With HSEsol, we obtain for ordered W<sub>0.5</sub>Mo<sub>2.5</sub>Al (space group #115) a DOS within ~0.2 eV of E<sub>F</sub> of 0.361 states/eV per atom.
Calculations on Nb<sub>2</sub>W<sub>4</sub>Mo<sub>3</sub> (space group #164) with hybrid DFT (HSE06) yield a DOS within ~0.2 eV of E<sub>F</sub> of 0.319 states/eV per atom.
Calculations on V2W2S7Te (space group P3m1) (on the lattice of Nb2W2S7Te) with OFR2 yield a calculated bandgap of 0.00 eV.
With DFT-PBEsol, we obtain for CeMnOTe<sub>2</sub> (space group #12) a calculated bandgap of 0.00 eV.
With DFT (r2SCAN), we obtain for L12 CoPt<sub>3</sub> (ε<sub>biax</sub> = +2% in the (110) plane) (remark: doubtful: the run may have ended in a false, metastable or unconverged electronic or spin state) a net spin moment of 0.82 μB per atom. Experimentally, unstrained Co0.25Pt0.75 (Pm-3m) has a saturation moment per atom of 0.7 μB.
With BEEF-vdW, we obtain for MgSn2PbTe4 (space group P2/m) (remark: without LO-TO splitting) a highest optical phonon frequency at Γ of 143 cm-1.
With PET-OMAD-S (machine-learned potential), we obtain for ordered TiP<sub>0.25</sub>As<sub>0.25</sub>Sb<sub>0.5</sub> (space group #10) an incompressibility of 110 GPa.
Calculations on ordered NbSe<sub>0.5</sub>S<sub>0.5</sub> (space group #8) with DFT (r2SCAN) yield a density of 7.344 g cm⁻³, a mean NN distance of 2.545 Å, a lattice parameter a of 6.727 Å, a lattice constant b of 6.806 Å, a c-axis length of 12.20 Å and a conventional unit cell angle β of 106.0 deg.